Calculated properties

compound	symmetry	case	theory	remark	result	experimental value
CuAu$_{4}$	I4/mmm	-	PET-OMat-S (machine-learned potential)	-	K$_{0}$ 133 GPa	-
HfRuI2Br4	C2/m	-	rVV10	doubtful	average electron effective mass 0.67 mₑ	-
BaAgGa3	I-4m2	on the lattice of BaMgGa3	AM05	-	calculated bandgap 0.00 eV	-
V$_{2}$Ca$_{2}$O$_{7}$	P$\bar{1}$	+2% equibiaxial strain in (001), other strain components zero	DFT-r2SCAN	-	strain energy 6.788 meV/atom; direction-averaged in-plane stress σ$_{ip}$ (positive for tension) 3.972 GPa	-
Al$_{4}$In$_{4}$NAs$_{7}$	R3m	under 2 GPa pressure	MACE-MPA-0+D3(BJ) (machine-learned potential)	without LO-TO splitting	top zone-centre optical mode 691 cm-1	-
WVHf	P4/nmm	-	DFT-r2SCAN	-	DOS within ~0.2 eV of E$_{F}$ 1.153 states/eV per atom; ħω_p (directional average) 4.971 eV; free-carrier plasma energy in the ab plane 5.590 eV; Drude plasma energy ħω_p along the c axis 3.411 eV; mean ρ$_{0}$ × λ over crystal directions 8.037 10⁻¹⁶ Ω m²; bulk resistivity × MFP, basal plane 6.242 10⁻¹⁶ Ω m²	-
CuAuSc$_{2}$Ge$_{2}$	P3m1	-	AM05	-	formation energy -0.73 eV/atom	-
Co$_{3}$Ta$_{4}$	P6/mmm	-	DFT-PBEsol	-	calculated bandgap 0.00 eV	-
GaNaO$_{2}$	I$\bar{4}$2d	(100) in-plane biaxial strain of -1%	mTASK	-	calculated bandgap 5.32 eV	-
In$_{2}$Sb	P6$_{3}$/mmc	-	DFT-PBEsol	-	DOS within ~0.4 eV of E$_{F}$ 0.378 states/eV per atom	-
AlIn$_{4}$N$_{2}$As$_{3}$	R3m	with the lattice vectors of Ga$_{4}$AlN$_{2}$As$_{3}$	DFT-r2SCAN	without LO-TO splitting	top zone-centre optical mode 637 cm-1	-
B$_{4}$N$_{3}$P	Pm	-	DFT-PBEsol	-	longitudinal sound speed in the polycrystalline material 13.82 km s⁻¹; transverse elastic wave velocity in the polycrystal 8.859 km s⁻¹; Debye temperature Θ$_{D}$ from the average sound velocity 1496 K	-
W4Mo	Fmmm	+2.4% uniaxial strain along [010]	DFT-HSE06	-	volume per atom 15.9 Å3/atom	-
ordered Ga$_{0.8}$Al$_{0.2}$P$_{0.6}$As$_{0.4}$	R3m	(10$\bar{1}$0) in-plane biaxial strain of -3%	DFT-r2SCAN	-	calculated bandgap 1.26 eV	-
WSnO$_{5}$	Cm	-	PET-OMat-S (machine-learned potential)	doubtful	lowest Γ-point phonon frequency excluding acoustic modes (imaginary reported as negative) 36.21 cm-1	-
In3Al2P2Sb3	R3m	-1.5% biaxial strain in the (0001) plane	PBEsol0	-	calculated bandgap 1.01 eV	-
β-GaSe	P63/mmc	+0.75% uniaxial strain along [1-100]	HSE06+D3	without LO-TO splitting	top zone-centre optical mode 309 cm-1	unstrained GaSe (hexagonal layered (beta), P63/mmc): highest zone-centre phonon 306.4 cm⁻¹ (single crystal, Raman scattering)
VNbY$_{2}$O$_{8}$	I$\bar{4}$m2	-	PET-MAD-S 1.6 (machine-learned potential)	-	G$_{Hill}$ 47.70 GPa; polycrystalline Young's modulus (Hill) 127.7 GPa; max. Γ phonon freq. (computed cell) 898.3 cm-1; YVO$_{4}$–YNbO$_{4}$ mixing energy (I41/amd endmembers as reference) 0.693 meV/atom; polycrystalline Poisson's ratio ν (Hill average) 0.339; longitudinal sound speed in the polycrystalline material 6.619 km s⁻¹	-
Ti4AlSnC2	P-6m2	-	PET-OMAD-S (machine-learned potential)	-	volume per atom 14.1 Å3/atom	-
YSr$_{2}$	R$\bar{3}$m	-	OFR2	-	DOS within ~0.2 eV of E$_{F}$ 2.212 states/eV per atom; average v$_{F}$ 1.649 10⁵ m/s	-
CdAu$_{2}$SiS$_{4}$	Pmn2$_{1}$	-	DFT-HSE06	-	calculated bandgap 2.35 eV	-
Mg$_{2}$CaP$_{2}$	P$\bar{3}$m1	-	PET-OMat-S (machine-learned potential)	-	G$_{Hill}$ 40.38 GPa; polycrystalline Young's modulus (Hill) 97.86 GPa; elastic constant C$_{11}$ 115.5 GPa; elastic constant C$_{12}$ 38.08 GPa; elastic constant C$_{13}$ 27.87 GPa; elastic constant C$_{33}$ 94.57 GPa	-
Zr6Ti4AgAu	I4/mmm	-	DFT-r2SCAN	-	lowest Γ-point phonon frequency excluding acoustic modes (imaginary reported as negative) 65.67 cm-1	-
ordered In$_{0.5}$Ga$_{0.5}$BiS	Cm	-	r2SCAN+D3(BJ)	-	unit cell dimension a 12.18 angstrom; b 3.978 angstrom; length of lattice vector c 7.701 angstrom; density 6.455 g/cc; average nearest-neighbor distance 2.541 angstrom; β angle of the conventional unit cell 113.2 degrees	-
Cu$_{2}$NbTi	P4/mmm	-	DFT-r2SCAN	-	DOS within ~0.2 eV of E$_{F}$ 0.885 states/eV per atom; average v$_{F}$ 4.354 10⁵ m/s; ħω_p (directional average) 6.241 eV; free-carrier plasma energy in the ab plane 6.705 eV; Drude plasma energy ħω_p along the c axis 5.189 eV; mean ρ$_{0}$ × λ over crystal directions 6.595 10⁻¹⁶ Ω m²	-
Ba$_{2}$TeH$_{2}$	P$\bar{3}$m1	under 8 GPa pressure	BLYP	-	volume per atom 25.8 Å3/atom	-
Zn$_{2}$CdTe$_{3}$	P31m	-	Stillinger-Weber (force field)	-	G$_{Hill}$ 20.99 GPa; polycrystalline Young's modulus (Hill) 55.36 GPa; elastic constant C$_{11}$ 84.85 GPa; elastic constant C$_{12}$ 39.05 GPa; elastic constant C$_{13}$ 33.17 GPa; elastic constant C$_{33}$ 78.24 GPa	-
Cs2LiBiCl6	Fm-3m	-	DFT-HSE06	-	volume per atom 30.4 Å3/atom	-
NiPdZrSi$_{2}$	I$\bar{4}$m2	-	HISS	-	calculated bandgap 0.00 eV	-
Ge$_{2}$Si	P3m1	(0001) in-plane biaxial strain of -1.5%	PET-OMat-S (machine-learned potential)	-	volume per atom 22.0 Å3/atom	-
Zn$_{2}$La$_{2}$AsSbO$_{2}$	P4mm	(001) in-plane biaxial strain of +1.6%	DFT-HSE06	-	lowest Γ-point phonon frequency excluding acoustic modes (imaginary reported as negative) 51.78 cm-1	-
Cd$_{2}$Pb$_{3}$S$_{5}$	R$\bar{3}$m	-	DFT-HSE06	doubtful: it includes the strain energy of another functional's geometry	formation energy -0.59 eV/atom	-